DFT results

Within DFT-HSE06, Ag2GaInTe4 (space group I-4) is found to have a calculated Eg (direct) of 1.10 eV, a calculated density of 5.81 g cm⁻³ and a ΔE vs. competing phases of 2 meV/atom. Measurements on AgGa0.5In0.5Te2 (alloy, I-42d) find a band gap of 1.16 eV (film, 295 K, optical absorption edge).

Within DFT-HSE06, C4H7AsO2S2 (space group Fdd2) is found to have a calculated Eg (direct) of 4.38 eV and a calculated fundamental gap including spin–orbit effects of 4.35 eV.

Within DFT-HSE06, gadolinium pyrogermanate (space group P1) is found to have a calculated Eg (direct) of 5.21 eV.

Within DFT-HSE06, ZrGeTe4 (space group Cmc21) is found to have a calculated Eg (direct) of 0.91 eV.

CdCuGaS3 (space group Cm) was studied in DFT-HSE06, where its calculated Eg (direct) equals 1.41 eV, its calculated fundamental gap including spin–orbit effects equals 1.41 eV, its calculated density equals 4.51 g cm⁻³ and its ΔE vs. competing phases equals 29 meV/atom.

Within DFT-HSE06, HgMgS4Zn2 (space group I-42m) is found to have a calculated Eg (direct) of 2.66 eV, a calculated fundamental gap including spin–orbit effects of 2.64 eV, a calculated density of 4.57 g cm⁻³ and a ΔE vs. competing phases of 18 meV/atom.

Ga4O7Sr (space group C2/c) was studied in DFT-HSE06, where its calculated Eg (direct) equals 4.36 eV and its calculated fundamental gap including spin–orbit effects equals 4.36 eV.

Within DFT-HSE06, BCa3O3P (space group P63/mmc) is found to have a calculated Eg (direct) of 3.30 eV.

HfP2S6 (space group Fdd2) was studied in DFT-HSE06, where its calculated Eg (direct) equals 3.36 eV.

orthorhombic lanthanum disulfide was studied in DFT-r2SCAN, where its calculated Eg (direct) equals 1.47 eV.

CuGePS (space group R3m) was studied in HSE06+D3, where its calculated Eg (direct) equals 0.90 eV, its calculated density equals 4.55 g cm⁻³ and its ΔE vs. competing phases equals -14 meV/atom.

As5Ga4In (space group Imm2) was studied in DFT-HSE06, where its calculated Eg (direct) equals 1.08 eV and its calculated fundamental gap including spin–orbit effects equals 0.99 eV. In experiments on Ga0.8In0.2As (alloy, F-43m), the band gap is 1.13 eV (film, 300 K, direct, epitaxial single crystal on (100) GaAs, n = 1e17 to 1e18 cm-3, electroreflectance) and the band gap is 1.13 eV (film, 300 K, direct; epitaxial single crystal on (100) GaAs, n = 1e17-1e18 cm-3, electroreflectance).